HSE06 run on ordered Al0.5In0.25Ga0.25P0.25Sb0.75 (space group Amm2) finished: formation energy from the elements = -0.2 eV atom⁻¹
mBEEF run on AuKTe (space group F-43m) finished: average volume per atom = 30 Å³ per atom [experiment: AuKTe (P63/mmc): volume = 30.36 Å³/atom (diffraction)]